Simulation summary

Q: What does hybrid DFT (HSE06) give for Na2SiO3 (Cmc21)?
A: The theoretical E_g is 5.69 eV.

Task: estimate the DFT (r2SCAN) result for tellurium dioxide (Pbcn).
Answer: theoretical E_g 3.68 eV
When TeO2 (amorphous) is measured, the optical gap is 3.37 eV.

Task: estimate the hybrid DFT (HSE06) result for Cs2AgSbI6 (R-3).
Answer: theoretical E_g 0.99 eV

Task: estimate the DFT (r2SCAN) result for ReMgSc₂ (P4/mmm).
Answer: theoretical E_g 0.00 eV

Task: estimate the r2SCAN+rVV10 result for rock salt ThGe.
Answer: theoretical E_g 0.00 eV

Q: What does DFT (r2SCAN) give for KBiF6 (R-3)?
A: The theoretical E_g is 4.11 eV.

Q: What does hybrid DFT (HSE06) give for CaLu2Po4 (P2/m)?
A: The theoretical E_g is 0.98 eV.

Q: What does DD-r2SCANH with spin-orbit coupling give for PbSiO₄ (I4₁/amd)?
A: The theoretical E_g is 2.88 eV.

Q: What does hybrid DFT (HSE06) give for TaCs₃S₄ (I4̄3m)?
A: The theoretical E_g is 3.68 eV.

Task: estimate the r2SCAN+rVV10 result for Sn₂Cs₃Br₉ (Pnma).
Answer: theoretical E_g 0.55 eV

Q: What does hybrid DFT (HSE06) give for Pr₄O₄Se₃ (Amm2) (remark: 4f levels left out)?
A: The theoretical E_g is 2.23 eV.
When Pr4O4Se3 (Amm2) is measured, the optical gap is 1.9 eV (roughly, at an unstated temperature, by diffuse reflectance).

Task: estimate the hybrid DFT (HSE06) result for Ga₂Cu₂Se₃S (C2).
Answer: theoretical E_g 1.55 eV
As measured, CuGaS0.5Se1.5 (alloy, I-42d) has a band gap of 1.87 eV (experimental value quoted from Samanta).

Q: What does G0W0 with spin-orbit coupling give for LaI₅ (P2₁2₁2)?
A: The theoretical E_g is 1.97 eV.

Task: estimate the hybrid DFT (HSE06) result for ZrRb₂Br₆ (Fm3̄m).
Answer: theoretical E_g 3.76 eV

Task: estimate the hybrid DFT (HSE06) result for SrPbB₂O₆ (R3̄).
Answer: theoretical E_g 3.58 eV

Q: What does DFT (LDA) give for Ir₂BaP₂ (I4/mmm)?
A: The theoretical E_g is 0.00 eV.

Task: estimate the hybrid DFT (HSE06) result for ferroelectric lithium tantalate (R3c).
Answer: theoretical E_g 5.38 eV
Measurements on it find a band gap of 4.7 eV.

Q: What does hybrid DFT (HSE06) give for monoclinic Li3InCl6 (C2/m)?
A: The theoretical E_g is 5.21 eV.

Q: What does DFT (r2SCAN) give for Ni₃Ti₂NaSb₃ (Imm2)?
A: The theoretical E_g is 0.50 eV.

Q: What does hybrid DFT (HSE06) give for SrBa₂Cl₆ (I4/mmm)?
A: The theoretical E_g is 6.66 eV.

Task: estimate the hybrid DFT (HSE06) result for Na5CuO2Te (P4/mmm).
Answer: theoretical E_g 2.67 eV

Task: estimate the GW (G0W0 from r2SCAN) result for BN (P-6m2).
Answer: theoretical E_g 6.56 eV
In experiments on BN (P-6m2), the optical gap is 6.04 eV (deep-UV cryogenic micro-photoluminescence of the exciton).

Q: What does hybrid DFT (HSE06) give for ThHf(CN2)N2 (Cmcm)?
A: The theoretical E_g is 2.71 eV.

Task: estimate the DD-r2SCANH with spin-orbit coupling result for TlNaB₂S₆ (P1).
Answer: theoretical E_g 3.12 eV

Q: What does hybrid DFT (HSE06) give for KAuI₄O₁₂ (P1)?
A: The theoretical E_g is 3.59 eV.

Q: What does DD-r2SCANH with spin-orbit coupling give for LiGe₂S (P3̄m1)?
A: The theoretical E_g is 0.56 eV.

Task: estimate the DFT (r2SCAN) result for magnesium silicide (Fm3̄m).
Answer: theoretical E_g 0.44 eV
In experiments on it, the band gap is 0.77 eV (cubic).

Task: estimate the r2SCAN+rVV10 result for Sn₂GaTlTe₆ (P1).
Answer: theoretical E_g 0.94 eV

Task: estimate the r2SCAN+rVV10 result for BeCO₃·H₂O (P1).
Answer: theoretical E_g 6.06 eV

Task: estimate the hybrid DFT (HSE06) result for Zn₂BrF₃ (P2₁).
Answer: theoretical E_g 4.50 eV

Q: What does DFT (r2SCAN) give for LiTlCdS2 (R3m)?
A: The theoretical E_g is 1.33 eV.

Q: What does hybrid DFT (HSE06) give for sodium stannite (Pbca)?
A: The theoretical E_g is 2.75 eV.